First-principles data

Within HSE12, BiBaS3 in No. 221 is found to have a computed energy gap of 0.00 eV.
ScBa2N4 in No. 139 (on the lattice of Ba2ScO4) was studied in DFT-PBEsol, where its computed energy gap equals 0.00 eV.
Within r²SCAN+D3(BJ)-ATM, 4H-germanium carbide in No. 186 (-4.5% uniaxial strain along [0001]) is found to have a computed energy gap of 1.99 eV.
Within r²SCAN-L, Ni2Sc in No. 227 (+2% uniaxial strain along [001], other dimensions held) is found to have a computed energy gap of 0.00 eV.
HfPo in No. 194 was studied in WC, where its computed energy gap equals 0.00 eV.
Within HSE06+D3, C14H10Br2 in No. 14 (at 0.5 GPa) is found to have a computed energy gap of 4.58 eV.
Sn2ZrS2Se4 in No. 8 (at 1 GPa) was studied in ωB97X, where its computed energy gap equals 5.20 eV.
Within DFT-r2SCAN, HgCu2GeS2Te2 in No. 5 (remark: doubtful: the gap is so narrow that the bands may be crossed or inverted) is found to have a computed energy gap of 0.06 eV.
Within DFT-HSE06, Zn2Rh4TiGe in No. 123 (P4/mmm order with 67% unlike pairs) is found to have a computed energy gap of 0.00 eV.
Within DFT-r2SCAN, Ti2ZrPb3O9 in No. 6 is found to have a computed energy gap of 2.44 eV.
Within DFT-HSE06, ZnHg2Cd3Te6 in No. 8 (-1.5% biaxial strain in the (001) plane) is found to have a computed energy gap of 0.98 eV.
Co4ZnMgS8 in No. 216 was studied in DFT-r2SCAN, where its computed energy gap equals 1.04 eV.
Within DFT-PBEsol, PtNbSi in No. 74 is found to have a computed energy gap of 0.00 eV.
Within optB86b-vdW, pyrite-type lead dioxide (+4.5% uniaxial strain along [001], other dimensions held) is found to have a computed energy gap of 0.00 eV. In experiments on unstrained PbO2 (β, P42/mnm), the optical gap is 1.7 eV.
ScHf3C2Te2 in P3m1 was studied in MS2, where its computed energy gap equals 0.00 eV.
Mg4KPAs2 in No. 123 (at 4 GPa) was studied in DFT-r2SCAN, where its computed energy gap equals 1.26 eV.
Within HSE06+D3, C12H9NOS2 in No. 14 (at 2 GPa) is found to have a computed energy gap of 3.36 eV.
Within DFT-r2SCAN, Bi2AgF8 in No. 12 (at 15 GPa) is found to have a computed energy gap of 0.00 eV.
Zn2SnSiAs4 in Ama2 was studied in DFT-r2SCAN, where its computed energy gap equals 0.00 eV.
In3Ru in No. 136 was studied in TASK, where its computed energy gap equals 0.49 eV.
Within MS2, TiSc2O in No. 194 is found to have a computed energy gap of 0.00 eV.
α-germanium selenide in No. 62 (-1.5% uniaxial strain along [010]) was studied in rev-vdW-DF2, where its computed energy gap equals 0.62 eV. Measurements on unstrained GeSe (Pnma) find a band gap of 1.0 eV (single crystal, optical absorption).
Sn2CSi5 in No. 35 was studied in B3PW91 (remark: doubtful: the step to a band edge, which was taken from another method's bands, may not hold here), where its computed energy gap equals 0.00 eV.
AlB5N6 in No. 156 was studied in TPSS, where its computed energy gap equals 3.49 eV.